{"formula": "Sr4Cu3Sb4S12", "sg": "P1", "xc": "r2SCAN+rVV10", "mean atomic volume [Å³ per atom]": 22.6}
{"formula": "CaCu9In2", "sg": "P4/mbm", "xc": "DFT-r2SCAN", "mean atomic volume [Å³ per atom]": 14.6}
{"formula": "Sn3InPt4Hf4", "sg": "P-43m", "xc": "DFT-r2SCAN", "mean atomic volume [Å³ per atom]": 21.3}
{"formula": "Zn2Pd2NiSr5", "sg": "Cmcm", "xc": "DFT-r2SCAN", "mean atomic volume [Å³ per atom]": 28.7}
{"formula": "Mg12GeAs3N4", "sg": "Im-3m", "xc": "DFT-r2SCAN", "mean atomic volume [Å³ per atom]": 14.9}
{"formula": "Rb2BrClF8", "sg": "Immm", "xc": "DFT-r2SCAN", "mean atomic volume [Å³ per atom]": 17.1}
{"formula": "V2Li4O7", "sg": "P212121", "xc": "DFT-r2SCAN", "mean atomic volume [Å³ per atom]": 12.2}
{"formula": "Ta2Te2O11", "sg": "P21/c", "xc": "DFT-r2SCAN", "mean atomic volume [Å³ per atom]": 11.8}
{"formula": "LiTlBa2Mg4W2O8(PO4)4", "sg": "R3", "xc": "DFT-r2SCAN", "mean atomic volume [Å³ per atom]": 12.8}
{"formula": "AuPt4Fe5", "sg": "P4/mmm", "xc": "DFT-r2SCAN", "mean atomic volume [Å³ per atom]": 14.1}
{"formula": "Na3Li2NbO6", "sg": "C2/c", "xc": "DFT-r2SCAN", "mean atomic volume [Å³ per atom]": 12.3}
{"formula": "Cu2MoO4", "sg": "P4/nbm", "xc": "DFT-r2SCAN", "mean atomic volume [Å³ per atom]": 13.4}
{"formula": "IrPt7O15F", "sg": "P31", "xc": "B3LYP", "mean atomic volume [Å³ per atom]": 10.2}
{"formula": "Nb2O4(CO3)", "sg": "P-1", "xc": "DFT-r2SCAN", "mean atomic volume [Å³ per atom]": 12.8}
{"formula": "RuPrGe", "sg": "P4/nmm", "xc": "DFT-r2SCAN", "mean atomic volume [Å³ per atom]": 21.6}
{"formula": "Pt4Si", "sg": "R-3m", "xc": "DFT-r2SCAN", "mean atomic volume [Å³ per atom]": 15.9}
{"formula": "PdK2Te2", "sg": "Immm", "xc": "r2SCAN+rVV10", "mean atomic volume [Å³ per atom]": 31.9}
{"formula": "PtBaSb", "sg": "P63/mmc", "xc": "DFT-r2SCAN", "mean atomic volume [Å³ per atom]": 29.9}
{"formula": "niobium dioxide fluoride (NbO2F)", "sg": "P3121", "xc": "r2SCAN+rVV10", "mean atomic volume [Å³ per atom]": 14.9}
{"formula": "thortveitite-type dicalcium diarsenate", "xc": "DFT-r2SCAN", "mean atomic volume [Å³ per atom]": 14.4}
{"formula": "HgSrS2", "sg": "Pnnm", "xc": "DFT-r2SCAN", "mean atomic volume [Å³ per atom]": 28.2}
{"formula": "Al5P3Te3", "sg": "P63", "xc": "DFT-r2SCAN", "mean atomic volume [Å³ per atom]": 28.7}
{"formula": "Cu2HgSnTeSe3", "sg": "Cm", "xc": "r2SCAN+rVV10", "mean atomic volume [Å³ per atom]": 25.6}
{"formula": "ZrZnN2", "sg": "R-3m", "xc": "DFT-HSE06", "mean atomic volume [Å³ per atom]": 11.3}
{"formula": "magnesium molybdate (MgMoO4)", "sg": "P-1", "xc": "r2SCAN+rVV10", "mean atomic volume [Å³ per atom]": 14.2, "expt.": "MgMoO4 (C2/m): volume 13.23 Å³/atom (293 K, diffraction)"}
{"formula": "Be8PbGe7P16", "sg": "P-4", "xc": "DFT-r2SCAN", "mean atomic volume [Å³ per atom]": 17.9}
{"formula": "CuAu-ordered Ga0.5Al0.5As", "sg": "P-4m2", "xc": "DFT-r2SCAN", "mean atomic volume [Å³ per atom]": 22.8}
{"formula": "AuAgRaGeS4", "sg": "C2", "xc": "DFT-r2SCAN", "mean atomic volume [Å³ per atom]": 25.7}
{"formula": "Ta7S2", "sg": "I4/mmm", "xc": "r2SCAN+rVV10", "mean atomic volume [Å³ per atom]": 17.3}
{"formula": "Sn2Mn6C", "sg": "Fm-3m", "xc": "DFT-r2SCAN", "mean atomic volume [Å³ per atom]": 14.8}
{"formula": "ordered K0.5Na0.5H2N3O9", "sg": "P1", "case": "no spin", "xc": "r2SCAN+rVV10", "mean atomic volume [Å³ per atom]": 11.4}
{"formula": "ordered In0.5Al0.5Se", "sg": "C2/c", "xc": "r2SCAN+rVV10", "mean atomic volume [Å³ per atom]": 26.2}